* VMoP2 in P6_3/mmc: PET-OMat-S (machine-learned potential) single-crystal elastic constant C44 198.6 GPa, Poisson's ratio (Hill) 0.205, polycrystalline longitudinal sound velocity 7.639 km/s, polycrystalline transverse sound velocity 4.651 km/s, Debye temperature from elastic wave velocities 636.3 K
* Ba6Re2N6O in R-3: PET-OMat-S (machine-learned potential) single-crystal elastic constant C44 18.19 GPa, Poisson's ratio (Hill) 0.267, polycrystalline longitudinal sound velocity 3.575 km/s, polycrystalline transverse sound velocity 2.017 km/s, Debye temperature from elastic wave velocities 234.8 K
* RbKAg2Te2 in P-3m1: PET-MAD-S 1.6 (machine-learned potential) single-crystal elastic constant C44 12.68 GPa, Poisson's ratio (Hill) 0.249, polycrystalline longitudinal sound velocity 3.118 km/s, polycrystalline transverse sound velocity 1.803 km/s, Debye temperature from elastic wave velocities 185.8 K
* Zr3InN2 in P63/mmc: PET-OMAD-S (machine-learned potential) single-crystal elastic constant C44 92.99 GPa, Poisson's ratio (Hill) 0.254, polycrystalline longitudinal sound velocity 5.995 km/s, polycrystalline transverse sound velocity 3.445 km/s, Debye temperature from elastic wave velocities 459.4 K
* Ni4BSi in P4/mmm: PET-OMat-S (machine-learned potential) single-crystal elastic constant C44 40.22 GPa, Poisson's ratio (Hill) 0.357, polycrystalline longitudinal sound velocity 6.303 km/s, polycrystalline transverse sound velocity 2.972 km/s, Debye temperature from elastic wave velocities 448.7 K
* V2TaMn3 in P4/mmm: MACE-MPA-0 (machine-learned potential) single-crystal elastic constant C44 64.55 GPa, Poisson's ratio (Hill) 0.345, polycrystalline longitudinal sound velocity 6.122 km/s, polycrystalline transverse sound velocity 2.977 km/s, Debye temperature from elastic wave velocities 425.2 K
* HgZn3S3Te in R3m: PET-OMat-S (machine-learned potential) single-crystal elastic constant C44 18.74 GPa, Poisson's ratio (Hill) 0.330, polycrystalline longitudinal sound velocity 3.873 km/s, polycrystalline transverse sound velocity 1.949 km/s, Debye temperature from elastic wave velocities 226.7 K
* MgZr4InC2 in P-6m2: PET-OMat-S (machine-learned potential) single-crystal elastic constant C44 34.25 GPa, Poisson's ratio (Hill) 0.255, polycrystalline longitudinal sound velocity 5.331 km/s, polycrystalline transverse sound velocity 3.056 km/s, Debye temperature from elastic wave velocities 380.2 K
* Sc4RhCu2Al in R-3m: PET-OMat-S (machine-learned potential) single-crystal elastic constant C44 37.57 GPa, Poisson's ratio (Hill) 0.319, polycrystalline longitudinal sound velocity 5.354 km/s, polycrystalline transverse sound velocity 2.763 km/s, Debye temperature from elastic wave velocities 352.7 K
* In6N2P3As in P3m1: MACE-MPA-0 (machine-learned potential) single-crystal elastic constant C44 21.30 GPa, Poisson's ratio (Hill) 0.333, Vickers hardness (empirical model) 3.896 GPa, polycrystalline longitudinal sound velocity 4.415 km/s, polycrystalline transverse sound velocity 2.209 km/s, Debye temperature from elastic wave velocities 258.8 K
* Hf2FeCu in P4/mmm: MACE-MPA-0 (machine-learned potential) single-crystal elastic constant C44 32.69 GPa, Poisson's ratio (Hill) 0.351, polycrystalline longitudinal sound velocity 3.756 km/s, polycrystalline transverse sound velocity 1.800 km/s, Debye temperature from elastic wave velocities 237.8 K
* CoNi5Cu4 in P4/mmm: PET-OMat-S (machine-learned potential) single-crystal elastic constant C44 111.0 GPa, Poisson's ratio (Hill) 0.319, polycrystalline longitudinal sound velocity 5.538 km/s, polycrystalline transverse sound velocity 2.858 km/s, Debye temperature from elastic wave velocities 426.9 K
* ZnGa2GeN4 in I-42m: PET-OMat-S (machine-learned potential) single-crystal elastic constant C44 141.1 GPa, Poisson's ratio (Hill) 0.242, polycrystalline longitudinal sound velocity 7.108 km/s, polycrystalline transverse sound velocity 4.147 km/s, Debye temperature from elastic wave velocities 602.7 K
* YGaN2 in R-3m: SevenNet-0 (machine-learned potential) single-crystal elastic constant C44 57.17 GPa, Poisson's ratio (Hill) 0.413, polycrystalline longitudinal sound velocity 5.815 km/s, polycrystalline transverse sound velocity 2.242 km/s, Debye temperature from elastic wave velocities 328.5 K
* YIn2Ga6 in P6/mmm: PET-OMat-S (machine-learned potential) single-crystal elastic constant C44 7.55 GPa, Poisson's ratio (Hill) 0.403, polycrystalline longitudinal sound velocity 3.091 km/s, polycrystalline transverse sound velocity 1.245 km/s, Debye temperature from elastic wave velocities 151.2 K
* Nb2W3TiC6 in P4mm: PET-OMat-S (machine-learned potential) single-crystal elastic constant C44 135.0 GPa, Poisson's ratio (Hill) 0.276, polycrystalline longitudinal sound velocity 6.932 km/s, polycrystalline transverse sound velocity 3.856 km/s, Debye temperature from elastic wave velocities 578.8 K
* Nb2TiMo in P4/mmm, constrained to the Nb2WMo lattice: PET-OMat-S (machine-learned potential) single-crystal elastic constant C44 12.13 GPa, Poisson's ratio (Hill) 0.431, polycrystalline longitudinal sound velocity 5.007 km/s, polycrystalline transverse sound velocity 1.741 km/s, Debye temperature from elastic wave velocities 229.1 K [measured: unstrained Nb2TiMo (alloy, Im-3m): Debye temperature 322 K (calorimetric, T^3 term of low-temperature heat capacity)]
* In2Al4N3P3 in P3m1: PET-OMat-S (machine-learned potential) single-crystal elastic constant C44 34.47 GPa, Poisson's ratio (Hill) 0.313, Vickers hardness (empirical model) 6.179 GPa, polycrystalline longitudinal sound velocity 6.267 km/s, polycrystalline transverse sound velocity 3.270 km/s, Debye temperature from elastic wave velocities 422.9 K
* MgIrNiGa in F-43m: vdW-DF-C09 single-crystal elastic constant C44 110.8 GPa, Poisson's ratio (Hill) 0.367
* TiCr2Co9 in P4/mmm: MACE-MPA-0 (machine-learned potential) single-crystal elastic constant C44 142.5 GPa, Poisson's ratio (Hill) 0.265, polycrystalline longitudinal sound velocity 6.314 km/s, polycrystalline transverse sound velocity 3.573 km/s, Debye temperature from elastic wave velocities 529.1 K
* Rb2TiCl5 in P4/mmm: SevenNet-l3i5 (machine-learned potential) single-crystal elastic constant C44 2.58 GPa, Poisson's ratio (Hill) 0.321, polycrystalline longitudinal sound velocity 2.574 km/s, polycrystalline transverse sound velocity 1.321 km/s, Debye temperature from elastic wave velocities 137.9 K
* CaAl2As2 in R-3m: DFT-PBEsol single-crystal elastic constant C44 37.55 GPa, Poisson's ratio (Hill) 0.236, polycrystalline longitudinal sound velocity 5.704 km/s, polycrystalline transverse sound velocity 3.354 km/s, Debye temperature from elastic wave velocities 389.5 K
* Al3CoNi in P3m1: PET-OMat-S (machine-learned potential) single-crystal elastic constant C44 79.05 GPa, Poisson's ratio (Hill) 0.258, polycrystalline longitudinal sound velocity 7.052 km/s, polycrystalline transverse sound velocity 4.030 km/s, Debye temperature from elastic wave velocities 556.9 K
* VCr2Mn3 in P4/mmm: MACE-MPA-0 (machine-learned potential) single-crystal elastic constant C44 82.19 GPa, Poisson's ratio (Hill) 0.260, polycrystalline longitudinal sound velocity 5.897 km/s, polycrystalline transverse sound velocity 3.357 km/s, Debye temperature from elastic wave velocities 488.0 K